Simulation summary

Ga4SeS3 in P-3m1, P-3m1 order with 17% unlike pairs by GLLB-SC => hole mass (harmonic mean over directions) 0.434 m_e
silver metagermanate in #36 by MACE-MPA-0 (machine-learned potential) => bulk modulus 60 GPa
CoNi3 in #166, biaxially strained by +3% in the (0001) plane by PET-OMat-S (machine-learned potential) => volume 11.2 Å³ per atom
MnCo2 in #164, P = 5 GPa by PW91 => calculated band gap 0.00 eV
α-cristobalite GeO2 in P41212 by DFT (PBE) (remark: without LO-TO splitting) => highest zone-center phonon frequency 889 cm⁻¹ [lab value: GeO2 (rutile-type, P42/mnm): highest zone-centre phonon 873 cm⁻¹ (300 K, micro-Raman spectroscopy)]
Cu3VSe2S2 in #35, biaxially strained by +2.4% in the (010) plane by DFT (PBE) => volume 21.9 Å³ per atom
BaSrMn2O5 in #26, spins antiparallel between neighbouring (010) planes by DFT (PBE) => density 5.607 g/cm³, mean distance to the nearest neighbour 2.085 Å
Ba2SrTi3O9 in #25, [010] axis strained uniaxially by +1% by rigid-ion Morse (force field) (remark: doubtful) => energy relative to the unstrained cell 0.539 meV/atom, uniaxial stress, positive in tension 1.356 GPa
LiBiO2 in #166 by DFT (PBE) => volume 13.8 Å³ per atom [lab value: LiBiO2 (Ibam): volume 14.51 Å³/atom (diffraction)]
Zr2SbN2 in #139, P = 2 GPa by WC => density of states within about 0.2 eV of the Fermi level 0.130 states/eV per atom
ScVSi2 in #26, uniaxial [001] strain of +4.5%, laterally clamped by PET-MAD-S 1.6 (machine-learned potential) => energy relative to the unstrained cell 17.00 meV/atom, uniaxial stress, positive in tension 7.944 GPa
Mg3MnO4 in #12 by LDA+U => net magnetic moment 0.00 μB per atom
wurtzite CdTe in P63mc by MS2 => elastic constant C33 70.27 GPa, elastic constant C44 11.55 GPa, Poisson's ratio (Hill average) 0.348, longitudinal speed of sound in a polycrystal 3.183 km/s, transverse speed of sound in a polycrystal 1.539 km/s, elastic Debye temperature 158.6 K [lab value: CdTe (F-43m): Debye temperature 158 K (from elastic constants, from measured elastic constants); CdTe (zincblende, F-43m): Poisson's ratio 0.41, longitudinal speed of sound 3.4 km/s (300 K), transverse speed of sound 1.7 km/s (300 K)]
W4Ag in #69, biaxially strained by +1.2% in the (001) plane by DFT (PBE) => volume 16.7 Å³ per atom
InGaN2 in Cm, -1.2% biaxial strain in the (010) plane by DFT (PBEsol) => lattice constant a 12.28 Å, lattice constant b 3.373 Å, lattice constant c 7.847 Å, density 6.743 g/cm³, mean distance to the nearest neighbour 1.984 Å, shortest distance from N to its first shell of neighbours 1.926 Å
Cu2Sc3GaO8 in #166, biaxially strained by +3% in the (11-20) plane by PBEsol+U => largest spin moment on one atom 0.824 μB
TiTaTe4 in #164 by DFT (PBE) => density of states within about 0.2 eV of the Fermi level 0.593 states/eV per atom
Co4CrSiO8 in #5 by PBE+U => volume 10.3 Å³ per atom
Ba2TiSnO6 in #123 by hybrid DFT (HSE06) => calculated band gap 3.23 eV
ordered In0.5Ga0.5As0.5Sb0.5 in #156, biaxially strained by -1.6% in the (10-10) plane by RPBE => density of states within about 0.2 eV of the Fermi level 0.082 states/eV per atom
β-NbNO by rSCAN => calculated band gap 1.92 eV [lab value: NbNO (P21/c): optical gap 2.1 eV (at an unstated temperature, on a film)]
VSiC2 in P3m1, +1.6% biaxial strain in the (0001) plane by DFT (PBEsol) => density of states within about 0.2 eV of the Fermi level 0.392 states/eV per atom, energy relative to the unstrained cell 6.429 meV/atom, mean in-plane stress, positive in tension 6.065 GPa
MgSbF5 in P21/c, +1.6% biaxial strain in the (010) plane, other dimensions held by DFT (PBE) => calculated smallest direct gap 4.302 eV
CoAu3 in Pm-3m by PET-OMat-S (machine-learned potential) (remark: not the ground state; without LO-TO splitting) => highest zone-center phonon frequency 152 cm⁻¹